r2SCAN meta-GGA predicts that NbFeRuSn (No. 216) has a volume of 15.6 Å3/atom.
r2SCAN+rVV10 predicts that Rb2HfCl4F2 (C2/m) has a volume of 24.4 Å3/atom.
r2SCAN+U predicts that Co(PO₄)(OH) (No. 2) has a volume of 9.5 Å3/atom.
r2SCAN meta-GGA gives InB3O6 (C2) a volume of 12.0 Å3/atom.
r2SCAN meta-GGA gives SrRh₂Si (No. 194) a volume of 17.8 Å3/atom.
r2SCAN+rVV10 predicts that C₇H₇BBr₂O₄ (No. 2) has a volume of 11.9 Å3/atom. In the lab, it shows a volume of 12.70 Å³/atom (293 K, diffraction).
r2SCAN meta-GGA gives La2MnNbN5 (Cmc21) a volume of 13.8 Å3/atom.
r2SCAN meta-GGA predicts that Ca5Ge2Si (I4/mcm) has a volume of 27.2 Å3/atom.
r2SCAN meta-GGA gives ThTiPt₄Al₂ (No. 166) a volume of 17.7 Å3/atom.
r2SCAN meta-GGA predicts that Mg3Ag (P63cm) has a volume of 20.6 Å3/atom.
r2SCAN meta-GGA predicts that W3NiB3 (Cmcm) has a volume of 10.3 Å3/atom.
r2SCAN meta-GGA predicts that Ag₃SnAs₇ (No. 11) has a volume of 23.4 Å3/atom.
r2SCAN meta-GGA predicts that Cs₂LiPuF₆ (No. 225) has a volume of 17.7 Å3/atom.
r2SCAN+U+rVV10 predicts that Fe₇Sb₁₀O₁₈Cl₈ (No. 2) has a volume of 17.7 Å3/atom. When it is measured, the volume is 17.82 Å³/atom (293 K, diffraction).
r2SCAN meta-GGA predicts that HfZrNbPd (P4mm) has a volume of 19.1 Å3/atom.
r2SCAN+rVV10 predicts that C16H12FIO3S (P-1) has a volume of 10.8 Å3/atom.
r2SCAN meta-GGA predicts that Ca3Ir2Si3 (Cmcm) has a volume of 20.6 Å3/atom.
r2SCAN+rVV10 gives ordered Sr₀.₂₅Ca₀.₇₅Cu (No. 156) a volume of 27.2 Å3/atom.
r2SCAN meta-GGA predicts that ordered BaGa₂.₅Al₁.₅ (No. 72) has a volume of 22.7 Å3/atom.
r2SCAN+U gives Ba2SrCr2O6 (I4/mmm) a volume of 14.7 Å3/atom.
r2SCAN+U gives Ba₃Np₂O₇ (No. 139) a volume of 18.4 Å3/atom.
r2SCAN meta-GGA predicts that Hf₃PdC (No. 63) has a volume of 17.0 Å3/atom.
r2SCAN meta-GGA predicts that La4NiRh2 (Fdd2) has a volume of 28.2 Å3/atom.
r2SCAN meta-GGA gives HoRh (No. 221) a volume of 19.3 Å3/atom. In experiments on it, the volume is 19.44 Å³/atom (diffraction).